First-principles data

hexagonal CuC₆ (P6/mmm, #191)
functional: LDA
cell volume per atom: 8.4 A^3/atom

HfNbSe4 (P-4m2)
functional: MACE-MPA-0 (machine-learned potential)
cell volume per atom: 22.8 A^3/atom

Tm2Mn3Rh9As7 (P-6)
functional: PBE
cell volume per atom: 15.9 A^3/atom

C1b MnPtSn
functional: WC
cell volume per atom: 19.2 A^3/atom
experimental value: volume = 20.48 Å³/atom (diffraction)

monoclinic ordered Sn₀.₂₅Ge₀.₁₂₅Si₀.₆₂₅ (Pm, #6), (100)-plane biaxial strain: +4.5%
functional: GFN1-xTB (tight binding)
cell volume per atom: 25.7 A^3/atom

orthorhombic ordered W₀.₂₅Mo₀.₇₅S₂ (Pmm2, #25), (010)-plane biaxial strain: +1.5%
functional: PBE+D3(BJ)
cell volume per atom: 17.7 A^3/atom

orthorhombic YScInN₃ (Cmmm, #65)
functional: PBEsol
cell volume per atom: 12.9 A^3/atom

Mg5Cd3Se8 (P222)
functional: PET-MAD-S 1.6 (machine-learned potential)
cell volume per atom: 27.2 A^3/atom

FeSi-type CoSi
functional: AM05
cell volume per atom: 10.5 A^3/atom

RbO (P-62m)
functional: r2SCAN
cell volume per atom: 21.0 A^3/atom

rhombohedral GaAl₆As₆Sb (R3m, #160)
functional: GFN1-xTB (tight binding)
cell volume per atom: 22.6 A^3/atom

NaCl-type LaN, (001)-plane biaxial strain: +1%
functional: PBEsol
cell volume per atom: 18.3 A^3/atom
experimental value: unstrained LaN (Fm-3m): volume = 18.50 Å³/atom (diffraction)